Computed values

compound  space group  functional  remark  result  experiment
kagome Sn2Fe3  -  LDA  -  longitudinal sound speed 4.76 km/s; vT 2.68 km/s; Debye temperature 361 K  -
Cu12Sb4S13  I-43m, #217  r2SCAN+D4  -  net spin moment 0.1 μB per atom  -
monazite-type CrSrO4  -  r2SCAN  -  calculated direct gap Eg^dir 3.11 eV  -
rock-salt CoO  Fm-3m  PBE+U  without LO-TO splitting  highest phonon wavenumber at q = 0 (without LO–TO splitting) 332 cm-1  highest zone-centre phonon = 335.2 cm⁻¹ (295 K, infrared reflectivity)